Ba3Mn4O11Y2 (I4/mmm, No. 139); r2SCAN; computed electronic band gap 0.00 eV
iron(II) oxide (Pnma, No. 62); r2SCAN+U; average volume per atom 11.7 Å^3/atom [measured: FeO (R-3m): volume 10.05 Å³/atom (10 K, diffraction)]
Mn3Cu4P3 (Cmcm); r2SCAN+rVV10; enthalpy of formation -0.35 eV per atom
silver arsenate (P-43n, No. 218); HSE06; computed direct gap Eg^dir 1.45 eV; density ρ 6.47 g cm⁻³; E_hull (compound itself excluded from the hull) -90 meV atom⁻¹ [measured: band gap 1.6 eV (powder), density 6.657 g/cm³ (298 K)]
CaCl4Rb2 (I4/mmm, No. 139); r2SCAN+rVV10; enthalpy of formation -2.52 eV per atom
Ba5P2Pb (C2/c, No. 15); r2SCAN+rVV10; net magnetic moment μ 0.00 μ_B/atom
LiMoO2 (F-43m, No. 216); HSEsol; net magnetic moment μ 0.00 μ_B/atom
La2Ni5C3 (P4/mbm); r2SCAN; computed electronic band gap 0.00 eV
O2Zr15 (P-3, No. 147); PBEsol; net magnetic moment μ 0.00 μ_B/atom
manganese pyroarsenate (P-31m, No. 162); r2SCAN+U; net magnetic moment μ 0.00 μ_B/atom
magnesium hexafluorosilicate (I4/m, No. 87); HSE06; enthalpy of formation -3.50 eV per atom
I2OV (Imm2, No. 44); r2SCAN+U+rVV10 (remark: the magnetic order is undecided); largest atomic magnetic moment 0.81 μB; magnetisation μ0M 0.11 T; FM stabilisation energy against the most favourable competing order 0.3 meV per magnetic atom
CoNiSe2 (Cm, No. 8); r2SCAN; average volume per atom 19.3 Å^3/atom
rock-salt cesium iodide; DD-RSH-CAM with spin-orbit coupling; computed DD-RSH-CAM minimum direct gap minus fundamental gap 0.00 eV
Lu2O11Te4 (C2/c, No. 15); r2SCAN; net magnetic moment μ 0.00 μ_B/atom
InRh2Sm (Fm-3m, No. 225); PBE (remark: 4f moments left out); net magnetic moment μ 0.00 μ_B/atom